According to r2SCAN, tetragonal CsHI₂ (I4/mcm, no. 140) has a heat of formation of -1.04 eV atom⁻¹. According to optPBE-vdW, tetragonal Rh-Ni-Ag compound RhNi₆Ag (P4/mmm, no. 123) has a mean density of states in a window of roughly ±0.2 eV centred on E_F of 1.415 states/eV per atom, a near-E_F spin polarization of -53.02 % and a maximum local spin moment of 0.760 μB. According to HSE06, Y2Pt5P2 (P4/mmm) has a volume per atom of 16.8 Å^3/atom. At the PBEsol level, PbSn4ZnSe6 (P2/m) shows a volume per atom of 25.4 Å^3/atom. According to TPSS, CSe2 (Cmce) (remark: doubtful: it includes the strain energy of another functional's geometry) has a heat of formation of 0.62 eV atom⁻¹. At the r2SCAN level, cubic Mn-Ir-Sn compound MnIr₂Sn (Fm-3m, no. 225) (on the lattice of MnIr2Ga) shows a mean density of states in a window of roughly ±0.2 eV centred on E_F of 0.242 states/eV per atom, an average electron speed at the Fermi level of 6.243 10⁵ m/s, a near-E_F spin polarization of 95.95 %, an elastic constant C11 of 359.5 GPa, an elastic constant C12 of 389.8 GPa and an elastic constant C44 of 188.9 GPa. According to MACE-MPA-0 (machine-learned potential), orthorhombic ZnMg₃Se₃Te (Pmm2, no. 25) (on the lattice of Cd3ZnSe3Te) has a compression modulus of 32 GPa. At the r2SCAN level, tetragonal Pt-Au-Zn compound Pt₃AuZn₄ (P4/mmm, no. 123) (+1% uniaxial strain along [100]) shows a volume per atom of 14.6 Å^3/atom. According to HSE06, monoclinic Al₈Ga₂P₄Sb₅As (C2, no. 5) (+1% biaxial strain in the (001) plane) has a unit cell dimension a of 5.884 Å, a unit cell dimension b of 29.52 Å, a cell length c of 5.773 Å, a theoretical density of 3.851 g cm⁻³, an average nearest-neighbor distance of 2.489 Å and a minimum first-shell coordination distance d_min of Ga of 2.447 Å. According to PBEsol, TiNiSi4 (F222) (remark: without LO-TO splitting) has a highest Γ-point phonon frequency of 451 cm⁻¹. According to GAM, trigonal Ta-Mn-Cd compound Ta₃Mn₈Cd (P3m1, no. 156) has a mean density of states in a window of roughly ±0.4 eV centred on E_F of 1.099 states/eV per atom, a near-E_F spin polarization of 22.05 % and a maximum local spin moment of 1.732 μB. At the vdW-DF-cx level, monoclinic TaNbS₄ (tantalum niobium sulfide) (Cm, no. 8) shows a mean density of states in a window of roughly ±0.4 eV centred on E_F of 0.652 states/eV per atom. According to HSEsol, a two-dimensional (2D) nanosheet of VOCl has a magnetic moment per atom of 0.67 Bohr magnetons per atom. According to rVV10, C5H4P2O3Se2 (P-1) (remark: doubtful: the cell isn't fully relaxed) has a heat of formation of -0.15 eV atom⁻¹. According to r2SCAN, monoclinic Hg₂SiGe₂ (Cm, no. 8) (on the lattice of Sn2SiGe2) has a mean density of states in a window of roughly ±0.2 eV centred on E_F of 0.403 states/eV per atom. At the HSE06 level, tetragonal YGe₂ (yttrium germanide) (I4₁/amd, no. 141) (-1% biaxial strain in the (001) plane) shows a mean density of states in a window of roughly ±0.2 eV centred on E_F of 0.309 states/eV per atom, an energy relative to the unstrained structure of 2.371 meV atom⁻¹ and a half-trace of the in-plane stress tensor (compression negative) of -1.540 GPa. At the HISS level, hexagonal Mn-Co compound MnCo₃ (P6₃/mmc, no. 194) (on the lattice of WCo3) (remark: doubtful: a control may not isolate what it is meant to, or may not be quite as described) shows a mean density of states in a window of roughly ±0.2 eV centred on E_F of 0.159 states/eV per atom, a near-E_F spin polarization of 38.90 % and a maximum local spin moment of 4.107 μB. In experiments on unstrained Co0.75Mn0.25 (alloy, Fm-3m), the ordered moment is 0.6 μB (for Co, average moment). According to MACE-MPA-0+D3(BJ) (machine-learned potential), rhombohedral W₂ZnNd₂Pb₂O₁₂ (R-3, no. 148) has a lowest zone-center optical phonon frequency (negative if imaginary) of 52.68 cm⁻¹. At the PBEsol level, alpha-MoNiO₄ (C2/m, no. 12) (+2.4% biaxial strain in the (001) plane, other dimensions held) (remark: doubtful) shows an orientationally averaged effective hole mass (harmonic average) of 3.728 m_0. According to r2SCAN, Ag3Cd (Pm-3m) has a mean density of states in a window of roughly ±0.2 eV centred on E_F of 0.261 states/eV per atom, an average electron speed at the Fermi level of 13.35 10⁵ m/s, a VRH shear modulus G of 27.98 GPa, an isotropic Young's modulus in the Voigt–Reuss–Hill (VRH) scheme of 76.49 GPa, an elastic constant C11 of 114.8 GPa and an elastic constant C12 of 86.25 GPa. At the MEAM (force field) level, cubic Co-Al compound Co₇Al (Fm-3m, no. 225) (+0.75% biaxial strain in the (001) plane) shows a volume per atom of 12.0 Å^3/atom. At the r2SCAN level, Sr2Cu3GaSn4 (P-4m2) (on the lattice of Sr2Ag3GaSn4) (remark: doubtful) shows a mean density of states in a window of roughly ±0.2 eV centred on E_F of 0.401 states/eV per atom. At the PET-OMAD-S (machine-learned potential) level, tetragonal Au-In-Bi compound Au₂InBi₃ (P4/mmm, no. 123) shows a VRH shear modulus G of 8.22 GPa, an isotropic Young's modulus in the Voigt–Reuss–Hill (VRH) scheme of 23.67 GPa, an elastic constant C11 of 74.66 GPa, an elastic constant C12 of 60.16 GPa, an elastic constant C13 of 62.92 GPa and an elastic constant C33 of 74.08 GPa. According to PET-OMat-S (machine-learned potential), trigonal Lu₃TiSn₂N₂ (lutetium titanium tin nitride) (P3m1, no. 156) has a lowest zone-center optical phonon frequency (negative if imaginary) of 49.64 cm⁻¹. According to HSE06, monoclinic HgMg₂C₃N₆ (C2/m, no. 12) has a calculated lowest direct bandgap of 3.003 eV. According to HSE06, trigonal KAgMnCl₆ (potassium silver manganese chloride) (P312, no. 149) has a calculated energy band gap of 1.51 eV. At the r2SCAN level, tetragonal InGa₂TiP₄ (indium gallium titanium phosphide) (P-42m, no. 111) (on the lattice of InGa2AlP4) shows a mean density of states in a window of roughly ±0.2 eV centred on E_F of 0.242 states/eV per atom, a near-E_F spin polarization of 93.27 % and a maximum local spin moment of 0.758 μB. According to MS0, orthorhombic PdTl₂F₃Br (Amm2, no. 38) has an electron effective mass of 0.88 m_0. At the HSE06 level, PdSi2 (Fm-3m) (remark: doubtful: it includes the strain energy of another functional's geometry) shows a relative total energy (C2/m phase taken as zero) of -3.35 meV atom⁻¹. At the r2SCAN+rVV10 level, triclinic C₁₈H₁₂N₄ (P-1, no. 2) (+3% biaxial strain in the (001) plane, other dimensions held) (remark: doubtful) shows an orientationally averaged effective hole mass (harmonic average) of 1.216 m_0. According to LDA, Ni2Sn3 (P-3m1) has a mean density of states in a window of roughly ±0.2 eV centred on E_F of 0.538 states/eV per atom. According to r2SCAN+D3(BJ), Si2HCl5 (P21/c) (at 1.5 GPa) (remark: without LO-TO splitting) has a highest Γ-point phonon frequency of 2307 cm⁻¹.